Computed values

| crystal | space group | system | functional | remark | result | observed |
|---|---|---|---|---|---|---|
| Ba2AcLaO4I2 | Pm | Amm2 order with 76% unlike pairs | MACE-MPA-0 (machine-learned potential) | - | total energy with respect to the Amm2 configuration with 53% unlike-atom pairs 7.399 meV per atom | - |
| WAu4 | I4/m | - | rev-vdW-DF2 | - | electronic density of states near the Fermi level (within about 0.2 eV) 0.982 states/eV per atom | - |
| monoclinic ZnGa2SnN4 | Pm, #6 | - | PET-MAD-S 1.6 (machine-learned potential) | - | V/N 12.4 Å³/atom | - |
| trigonal Ir3RhCo6 | P3m1, #156 | - | mTASK | - | electronic density of states near the Fermi level (within about 0.2 eV) 0.786 states/eV per atom; spin polarization near the Fermi level -31.65 %; largest on-site spin moment 2.157 Bohr magnetons | - |
| Zn2Ge2AsP2Sb | P1 | - | PET-MAD-S 1.6 (machine-learned potential) | - | bulk modulus B 66 GPa | - |
| TiNiCu2 | P21/m | -0.5% biaxial strain in the (001) plane | PET-OMAD-S (machine-learned potential) | - | strain energy E_s 0.527 meV per atom; mean in-plane stress σ_∥ (positive = tensile) -1.395 GPa | - |
| monoclinic MgCdCl2 | C2/m, #12 | - | vdW-DF-C09 | - | bulk modulus B 29 GPa | - |
| tetragonal CsKNa2Mg4As4 | I4mm, #107 | - | DFT-HSE06 | doubtful | reciprocal of the direction-averaged inverse hole effective mass 0.610 m0 | - |
| CsKH2I4 | I422 | - | DFT-PBEsol | - | V/N 37.7 Å³/atom | - |
| rhombohedral Ba2SrV2O8 | R-3m, #166 | - | DFT-r2SCAN | - | m_e* 2.06 m0 | - |
| rhombohedral TaSe2 | R3m, #160 | at 6 GPa | rVV10 | - | V/N 20.7 Å³/atom | TaSe2 (P63/mmc) at ambient pressure: volume = 21.58 Å³/atom (diffraction) |
| monoclinic PbGe4O9 | C2, #5 | - | MACE-MPA-0 (machine-learned potential) | - | bulk modulus B 106 GPa | - |